Simulation summary

Compound, Space group, System, Method, Remark, Formation energy [eV per atom], experiment
Rb2K4Ni2O5, P42/mnm, -, PBE+U, -, -1.28, -
hexagonal Ti₂CN, P6̄m2, -, PET-OMAD-S (machine-learned potential), -, -1.24, -
orthorhombic InScAl₂O₆, Imm2, -, PBEsol, -, -2.82, -
Sm3Co2Sn7, Cmmm, -, PBE, -, -0.49, -
Ca3CrGaO6, R-3c, -, PBE+U, -, -2.81, -
orthorhombic FeNiGe₂, Pmc2₁, -, PBEsol, doubtful: it includes the strain energy of another functional's geometry, -0.18, -
rhombohedral Li₃NbTe₃S, R3m, -, PBE, -, -0.81, -
Sn2Se3Te, P3m1, -, PW91, doubtful: it includes the strain energy of another functional's geometry, -0.13, -
cubic Ba₃GeSe₄, Pm3̄m, -, PBE, doubtful: it includes the strain energy of another functional's geometry, -1.45, -
trigonal In₃PAs₂, P3m1, -, PBEsol, -, -0.19, -
monoclinic ordered CoNiSi₀.₅Ge₁.₅, Pm, -, PBE, -, -0.28, -
cubic FePt, Pm3̄m, -, rev-vdW-DF2, not the ground state, -0.02, "FePt (P4/mmm): formation enthalpy -46 kJ/mol, or -0.2384 eV/atom (high-temperature direct synthesis calorimetry)"
orthorhombic NaCuMnO₂, Pnma, -, PBE+U, -, -1.20, -
rhombohedral Li₈VO₆, R3̄, -, LDA, -, -2.32, -
Ga8NAs4Sb3, P3m1, -, PET-OMat-S (machine-learned potential), -, -0.10, -
monoclinic PdPtCo₂O₄, C2/m, -, PBE, -, -0.86, -
rhombohedral Cr₂S₃, R3̄, -, r²SCAN, doubtful: it includes the strain energy of another functional's geometry, -1.00, Cr2S3 (phase not stated): formation enthalpy -432.3 kJ/mol (298.15 K)
tetragonal TlGaBi₂, P4/mmm, -, PBEsol, -, 0.04, -
tetragonal CsRb₂CrF₇, P4/mbm, -, PBE+U, -, -2.97, -
hexagonal HfSe₂, P6₃/mmc, -, LAK, doubtful: it includes the strain energy of another functional's geometry, -1.25, -
trigonal Sn₆O, P3̄1c, -, PBE+D2, doubtful: it includes the strain energy of another functional's geometry, -0.32, -
Sb4Se3S3, -, sheet, MACE-MPA-0 (machine-learned potential), -, -0.20, -
trigonal MgHgZnSe₃, P3m1, -, SevenNet-l3i5 (machine-learned potential), -, -0.52, -
ReSSe, P-3m1, -, rev-vdW-DF2, -, -0.25, -